Computed values

ilmenite-type MgGeO3 in R-3 / ωB97X / calculated electronic band gap: 11.22 eV; vs lab value: MgGeO3 (Pbca): optical gap 5.68 eV (polycrystal, 295 K, diffuse reflectance)
SrCuO2 in Cmcm / vdW-DF-cx / electronic density of states near the Fermi level (within about 0.2 eV): 0.174 states/eV per atom
Rb2TlI3 in Immm, under biaxial strain of -0.75% in the (001) plane / DFT-PBEsol / mean atomic volume: 45.4 A^3/atom
TaMoSe2Te2 in P3m1, +1.6% biaxial strain in the (0001) plane / r2SCAN+rVV10 / mean atomic volume: 24.6 A^3/atom
Mg2ZrIn in P4/mmm / DFT-PBEsol / compression modulus: 59 GPa
Mg2Hg2ZnS5 in R3m, constrained to the Cd2Hg2ZnS5 lattice / DFT-r2SCAN / calculated minimum direct band gap: 0.827 eV
Mg2Sc2MoWO8 in C2/m, uniaxial strain ∥ [010]: -1.5% / DFT-HSE06 (remark: not the ground state; without LO-TO splitting) / ω_max(Γ): 660 cm⁻¹
In2Se in Cmcm / DFT-PBEsol (remark: without LO-TO splitting) / ω_max(Γ): 134 cm⁻¹
SnPbGe4S2Te4 in Cm, +1.5% biaxial strain in the (001) plane / DFT-PBEsol (remark: without LO-TO splitting) / ω_max(Γ): 205 cm⁻¹
Zr2Pt2PbSn in R3m / DFT-PBEsol / max. Γ phonon freq. (computed cell): 215.9 cm⁻¹
ScZn2SbS5O in P1 / SCAN+rVV10 (remark: doubtful: it includes the strain energy of another functional's geometry) / mixing energy relative to ScZn2SbO6 and ScZn2SbS6 in the R3 structure: 22.34 meV/atom
TmAgTe2 in P-421m / DFT-r2SCAN / electronic density of states near the Fermi level (within about 0.2 eV): 0.713 states/eV per atom / spin polarization near the Fermi level: -59.67 % / highest spin moment of any atom: 1.629 μB